Calculated properties

FeSi-type RuSi (space group P213) (+1.5% biaxial strain in the (111) plane) was studied in PBEsol+DMFT, where its maximum dynamically screened moment of a d shell in the paramagnetic state equals 0.046 μ_B and its largest unscreened (instantaneous) d-shell local moment equals 1.425 μ_B. Within HSE06, GaB4As3PSb (space group P1) is found to have a distance from boron to the furthest atom in its first coordination sphere of 2.281 Å. Rb5RhSeO2 (space group P4/mmm) was studied in LDA, where its E_form equals -1.06 eV/atom. Within PET-OMat-S (machine-learned potential), monoclinic Ni7Pd3 (space group C2/m) (remark: without LO-TO splitting) is found to have a highest optical phonon frequency at Γ of 261 cm-1. BaIrO2 (space group Cmcm) (+2% biaxial strain in the (010) plane, other dimensions held) was studied in rVV10+SOC, where its density of states N(E) averaged over approximately E_F ± 0.2 eV equals 0.422 states/eV per atom. CoMn2NbO6 (space group P1) was studied in TM (remark: doubtful: it includes the strain energy of another functional's geometry), where its E_form equals -1.86 eV/atom. monoclinic HgCs2Se2 (space group C2/m) (+1.2% biaxial strain in the (001) plane) was studied in r2SCAN, where its mean atomic volume equals 44.9 A^3/atom. Measurements on unstrained HgCs2Se2 (Pbam) find a volume of 39.83 Å³/atom (100 K, diffraction). Ca2MgO2I2 (space group C2/m) was studied in PBEsol+D3(BJ), where its mean atomic volume equals 20.9 A^3/atom. Within PET-OMat-S (machine-learned potential), Ti4MoPt3 (space group P4/mmm) is found to have a lowest ω_opt(Γ) (< 0 if imaginary) of 54.10 cm-1. Within PET-OMat-S (machine-learned potential), monoclinic Cd6S2SeTe3 (space group C2/m) (remark: without LO-TO splitting) is found to have a highest optical phonon frequency at Γ of 169 cm-1. Within DD-RSH-CAM, Si2CN4 (space group Aea2) (-0.5% uniaxial strain along [010]) is found to have a theoretical VBM–CBM gap of 7.41 eV. Within PBEsol, rhombohedral Ga2Ni3Se2 (space group R-3m) is found to have a density of states N(E) averaged over approximately E_F ± 0.2 eV of 0.484 states/eV per atom.